crystal	space group	case	functional	theoretical electronic band gap [eV]	lab value
Ba2YInSe5	Cmc21	+4.5% biaxial strain in the (001) plane	PBE0@PBE	2.3	unstrained Ba2YInSe5 (Cmc21): band gap 2.31 eV (powder, diffuse reflectance)
antifluorite Li2Te	-	-	RPBE+D3	2.6	-
Lu2ZrN2S2	P-6m2, hexagonal	-	PBE0@PBE	2.7	-
GeTe	-	2D sheet, -1.5% in-plane biaxial strain	PBE	0.4	-
GaAl2N3	Cm, monoclinic	-3.6% strain along [100], no Poisson relaxation	PBE	3.3	GaAl2N3 (alloy, P63mc): band gap 4.87 eV (film, optical transmittance and reflectance)
defect chalcopyrite CdAl2Te4	I-4, tetragonal	-1% uniaxial deformation along [100]	PBE0@PBE	3.0	-
HfZrO4	P-4m2, tetragonal	-2.25% biaxial strain parallel to (001)	PBEsol	4.4	-
IrCo2Ni	P4/mmm, tetragonal	-	PBE	0.0	-
Ga2B2N3P	Amm2, orthorhombic	-	HSE06@PBE	1.5	-
Ti2CSn MAX phase	P63/mmc	-	PBEsol	0.0	-
Zn3InAlO6	R3m	-1% uniaxial strain along [0001]	PBE	1.6	-
IrPtSi2	Pmn2_1, orthorhombic	-1.5% uniaxial deformation along [010]	PBEsol	0.0	-
NaAgCl2	P4/mmm, tetragonal	-	HSE06@PBE	2.8	-
Fe5Pd4Pt	P4/mmm, tetragonal	-	r2SCAN	0.0	-
Al2Te3	P-3m1, trigonal	+1.2% uniaxial deformation along [11-20]	LDA	0.0	unstrained Al2Te3 (phase not stated): band gap 2.4 eV
In2Al2SbPAs2	P1, triclinic	ordered, space group P1, 67% unlike pairs	r2SCAN	1.0	-